Calculated properties

According to PBEsol, HgCdTe2 in P-4m2, #115 (remark: without LO-TO splitting) has a highest zone-center phonon of 147 cm⁻¹. At the WC level, rhombohedral yttrium oxyfluoride (external pressure of 2.5 GPa) shows a theoretical band gap of 5.00 eV. Experiment gives YOF (R-3m) at ambient pressure a band gap of 7.2 eV (powder). According to PBE, hexagonal diamond Si in P63/mmc has a theoretical smallest direct gap of 0.997 eV. Experimentally, Si (phase not stated) has a smallest direct gap of 3.4 eV (4.2 K, at the Γ point). At the HSE06@PBE level, BeZnS2 in P3m1 shows a theoretical band gap of 4.23 eV. According to optB88-vdW, AgMgPdSn in F-43m, #216 (with the lattice vectors of LiMgPdSn) has a lowest optical phonon at the zone centre (negative if imaginary) of 103.1 cm⁻¹. According to PBEsol, TaWMo2 in Fm-3m has a formation energy of -0.14 eV per atom. At the r²SCAN level, zinc-blende tantalum mononitride shows a volume of 13.3 Å³ per atom. Experiment gives TaN (P6/mmm) a volume of 11.28 Å³/atom (diffraction). At the r²SCAN level, K in Im-3m (at 3 GPa) shows an electron-phonon coupling constant λ of 0.062 and an electrons' mean free path at 300 K of 60.58 nm. Experiment gives K (Im-3m) at ambient pressure an electron–phonon coupling constant of 0.13 (empirical, from tunnelling, Tc and specific heat).